Computed values

monoclinic W₃Mo₅ (space group C2/m) was studied in EAM (force field), where its mean atomic volume equals 15.8 Å^3/atom.

Within PBE, tetragonal CsNaPb₂Br₆ (space group P4/mmm) (under 1 GPa pressure) is found to have a mean atomic volume of 41.1 Å^3/atom.

As measured, CdSO4 (Pmn21) has a volume of 12.12 Å³/atom (diffraction). orthorhombic cadmium sulfate (space group Cmcm) was studied in PBEsol, where its mean atomic volume equals 13.2 Å^3/atom.

W3MoTe8 (space group Pm) (at 2 GPa) was studied in PBE+D3(BJ), where its mean atomic volume equals 23.7 Å^3/atom.